Simulation summary

Calculations on face-centered cubic iridium (+3% biaxial strain in the (110) plane) with optB88-vdW yield a volume of 15.3 Å³ per atom. In experiments on unstrained Ir (Fm-3m), the volume is 14.15 Å³/atom (diffraction).
Calculations on GaSbO₄ (gallium antimonate) in P1, triclinic with PET-MAD-S 1.6+D3(BJ) (machine-learned potential) yield a shear modulus (Hill average) of 45.76 GPa, a Young's modulus (Hill average) of 124.7 GPa, a Poisson's ratio (Hill average) of 0.362, a longitudinal speed of sound in a polycrystal of 6.103 km/s, a transverse speed of sound in a polycrystal of 2.837 km/s and an elastic Debye temperature of 410.6 K.
Calculations on Pt₆ZnSb in P4/mmm, tetragonal (+2.4% biaxial strain in the (001) plane) with HSE yield a calculated band gap of 0.00 eV.
With HSE, we obtain for PbZnSSe in R3m, rhombohedral (at 1 GPa) a calculated band gap of 0.92 eV.